According to GGA-PBEsol, Rh2CeP2 (space group P4/nmm, no. 129) has a formation energy of -1.19 eV per atom.
According to GGA-PBEsol, WSiC2 (space group R3m) (remark: doubtful: it includes the strain energy of another functional's geometry) has a formation energy of 0.30 eV per atom.
Experiment gives GeO2 (P3121) a formation enthalpy of -550 kJ/mol, or -1.9 eV/atom (298 K, thermochemical tables). At the GGA-PBE level, beta-quartz GeO2 (space group P6222) shows a formation energy of -1.56 eV per atom.
In the lab, WS2 (P63/mmc) shows a formation enthalpy of -259.4 kJ/mol, or -0.8962 eV/atom (C7, 298.15 K). According to r²SCAN, WS2 (space group P63/mmc) (remark: doubtful: it includes the strain energy of another functional's geometry) has a formation energy of -0.90 eV per atom.